Simulation summary

r2SCAN gives Pb11SnAg2Ni6 (Pm, no. 6) an energy of formation of 0.09 eV/atom.
PBEsol gives hexagonal WO3 (P6/mmm) (remark: doubtful: it includes the strain energy of another functional's geometry) an energy of formation of -2.27 eV/atom. When WO3 (P21/c) is measured, the formation enthalpy is -842.5 kJ/mol (298 K, Kubaschewski thermochemical tables).
r2SCAN predicts that ordered In0.6Ga0.4As0.4P0.2Sb0.4 (C2, no. 5) has an energy of formation of -0.29 eV/atom.
PET-OMAD-S (machine-learned potential) predicts that Sc3Ru2Ir (P4/mmm) has an energy of formation of -0.69 eV/atom.
MS0 predicts that RhIr2Cr (I-4m2, no. 119) (remark: doubtful: it includes the strain energy of another functional's geometry) has an energy of formation of -0.14 eV/atom.
PBEsol predicts that IrSc2O6 (P42/mnm, no. 136) has an energy of formation of -2.26 eV/atom.
SCAN predicts that IrRhSn (Pnma) (remark: doubtful: it includes the strain energy of another functional's geometry) has an energy of formation of -0.12 eV/atom.
r2SCAN gives ordered Na0.5Li0.5O (P63/mmc, no. 194) an energy of formation of -1.39 eV/atom.
HSE06+D3(BJ) predicts that ZrPt2Se4Te2 (Cm) (remark: doubtful: it includes the strain energy of another functional's geometry) has an energy of formation of -0.71 eV/atom.
HSE06 predicts that Sn5In2 (Immm, no. 71) (remark: doubtful: it includes the strain energy of another functional's geometry) has an energy of formation of 0.14 eV/atom.
r2SCAN+SOC predicts that Pt8Ge (I4/mmm, no. 139) (remark: doubtful: it includes the strain energy of another functional's geometry) has an energy of formation of -0.06 eV/atom.
PBEsol gives RuCrMo2N4 (P3m1, no. 156) an energy of formation of -0.34 eV/atom.
MS1 gives Zn2MgS3 (Cmc21, no. 36) an energy of formation of -1.05 eV/atom.
HSE06 gives Ga2InZr2 (P4/mbm, no. 127) an energy of formation of -0.57 eV/atom.
PBEsol predicts that Au3AgY2Mg2 (I4mm, no. 107) has an energy of formation of -0.62 eV/atom.
PET-OMat-S (machine-learned potential) predicts that Ir3Zn (Imm2) has an energy of formation of -0.09 eV/atom.
MACE-MPA-0 (machine-learned potential) predicts that Nb2SrBa3O9 (P-3m1, no. 164) has an energy of formation of -2.98 eV/atom.
MACE-MPA-0 (machine-learned potential) predicts that IrRb4O4 (I4/m, no. 87) (remark: not the ground state) has an energy of formation of -1.28 eV/atom.
PET-OMat-S (machine-learned potential) predicts that Y6Zn3Si2Ge (C2/m) has an energy of formation of -0.52 eV/atom.
MACE-MPA-0 (machine-learned potential) predicts that MoZr5 (P4/mmm, no. 123) has an energy of formation of 0.04 eV/atom.
r2SCAN-L gives AlPtW3Mo2Ti (P1, no. 1) an energy of formation of -0.15 eV/atom.
r2SCAN+rVV10 gives 9M-IrBaO3 (remark: doubtful: it includes the strain energy of another functional's geometry) an energy of formation of -1.87 eV/atom.
r2SCAN+rVV10 predicts that Cu7Ni2 (P-31m, no. 162) has an energy of formation of 0.02 eV/atom.
PBEsol predicts that Ni2PtRu (P4/mmm, no. 123) has an energy of formation of 0.01 eV/atom.
PBEsol predicts that ordered Ba0.5Ca1.5SnSb2 (C2, no. 5) has an energy of formation of -0.73 eV/atom.
LDA gives BiSn2In4Co4Sb (Pm, no. 6) (remark: doubtful: it includes the strain energy of another functional's geometry) an energy of formation of -0.03 eV/atom.
r2SCAN+D3(BJ) gives AgHg2AlTe4 (I-42m) an energy of formation of -0.28 eV/atom.
OFR2 predicts that NiCu2Al (I4/mmm) (remark: doubtful: it includes the strain energy of another functional's geometry) has an energy of formation of -0.26 eV/atom.
revTPSS gives AlInS2Se (Cmc21, no. 36) (remark: doubtful: it includes the strain energy of another functional's geometry) an energy of formation of -0.79 eV/atom.
r2SCAN gives Ru2CaS6 (P-31m, no. 162) (remark: doubtful: it includes the strain energy of another functional's geometry) an energy of formation of -0.68 eV/atom.
SevenNet-0 (machine-learned potential) predicts that Ca2HfZr3Ir4 (C222) has an energy of formation of -0.63 eV/atom.
AM05 predicts that MoW2Nb (Immm, no. 71) (remark: doubtful: it includes the strain energy of another functional's geometry) has an energy of formation of -0.08 eV/atom.